Computed values

orthorhombic TaTiMn₄B₂ in Amm2, +0.8% uniaxial strain along [100] / DFT-r2SCAN (remark: doubtful) / volume 11.6 A^3/atom
monoclinic TiWNiAl₅ in P2, +3% uniaxial strain along [010] / EAM (force field) (remark: doubtful: it relaxed to a cell whose proportions differ from the given one's by over 8%) / volume 16.2 A^3/atom
tetragonal Na₂AlH₅ in P4/mmm / SCAN / volume 11.9 A^3/atom
alpha-WB in I41/amd, +3% uniaxial strain along [100] / DFT-PBEsol / volume 10.4 A^3/atom; vs experiment: unstrained WB (I41/amd): volume = 10.27 Å³/atom (diffraction)
monoclinic Sc₈C₂N₂Se₃S in C2/m / DFT-r2SCAN / volume 15.6 A^3/atom
ilmenite CdSnO3 in R-3, -2% uniaxial strain along [11-20] / PET-OMAD-S+D3(BJ) (machine-learned potential) / volume 12.7 A^3/atom
orthorhombic Ir₃Fe₃Cu₂ in Cmmm, -3.6% biaxial strain in the (001) plane / PET-OMat-S (machine-learned potential) / volume 12.5 A^3/atom
monoclinic Mn₂IrO₄ in P2/m / DFT-PBEsol / volume 10.8 A^3/atom
trigonal VPt₂S₂Se₄ in P3m1, spins ferromagnetic / r2SCAN+D3(BJ) / volume 20.0 A^3/atom
C8H6N2S6 in P21/c, at 1 GPa / r2SCAN+D3(BJ) / volume 12.5 A^3/atom; vs experiment: C8H6N2S6 (P21/c) at ambient pressure: volume = 13.60 Å³/atom (150 K, diffraction)
monoclinic ZrHf₂SeS₅ in Cm / r2SCAN+rVV10 / volume 23.0 A^3/atom
hexagonal YZnPb in P6₃/mmc / r2SCAN+SOC / volume 24.0 A^3/atom